Computed values

AM05 run on Cs₂LaYZn₂Te₆ (C2/m, No. 12), [001] axis strained uniaxially by +2% finished: calculated smallest valence-to-conduction band gap at the same k-point = 1.510 eV
GGA-PBEsol run on wurtzite AlP (P6₃mc, No. 186) finished: wavenumber of the lowest-lying optical phonon at the Brillouin zone centre (negative if imaginary) = 98.88 1/cm, ⟨ε∞⟩ = 8.390 [measured: AlP (F-43m): electronic permittivity 7.54]
GGA-PBEsol run on Zn2SSe (R3m), -1.2% uniaxial strain along [0001] finished: static k value = 9.6
GGA-PBE run on WVO₄ (Cmmm, No. 65) finished: volume = 10.9 Å³ per atom
GGA-PBE run on Ba₂ZrTiO₆ (Fm-3m, No. 225), [111] axis strained uniaxially by -1.5% (remark: doubtful) finished: directionally averaged hole effective mass (harmonic mean) = 1.254 m_0
DFT-LDA run on Pb₂Bi (P6/mmm, No. 191) (remark: doubtful) finished: electronic DOS in a window of about ±0.2 eV centered on the Fermi energy = 0.719 states/eV per atom, ⟨vF⟩ = 8.919 10⁵ m/s
GGA-PBEsol run on Ga₂AlN₃ (P3m1, No. 156), ε_biax = +2% in the (11-20) plane, all other strains zero finished: calculated band-gap energy = 2.05 eV [measured: Ga2AlN3 (alloy, P63mc): band gap 4.09 eV (film, photoluminescence peak)]
RPBE run on La2AgZnSb4 (P-4m2), -2% biaxial strain in the (001) plane finished: calculated band-gap energy = 0.00 eV